DFT results

crystal, space group, case, method, result, lab value
N1 Nb1 Ta1, P4/nmm, -, PBE, theoretical VBM–CBM gap 0.0 eV, -
Co1 Mn1, Pm-3m, (111)-plane biaxial strain: -1.5%, SCAN, average DOS within approximately ±0.2 eV of the Fermi level 0.751 states/eV per atom; average Fermi velocity 3.535 10⁵ m/s; spin polarization near EF 76.31 %; highest spin magnetic moment among all atomic sites 3.017 μ_B; E_strained − E_unstrained 6.116 meV/atom; mean biaxial stress (tension positive) -6.330 GPa, -
Ag1 As2 Cu1 S2, Pmn21, (010)-plane biaxial strain: -1%, PBE, unit-cell edge length a 3.854 angstrom; unit-cell edge length b 11.98 angstrom; c 5.648 angstrom; calculated density 4.906 g cm⁻³; ⟨dNN⟩ 2.325 angstrom; shortest bond length from Cu to its first coordination sphere 2.321 angstrom, -
wurtzite InSb, -, (11-20)-plane biaxial strain: +1%, MACE-MPA-0 (machine-learned potential), mean atomic volume 37 Å^3/atom, unstrained InSb (F-43m): volume = 34.12 Å³/atom (diffraction)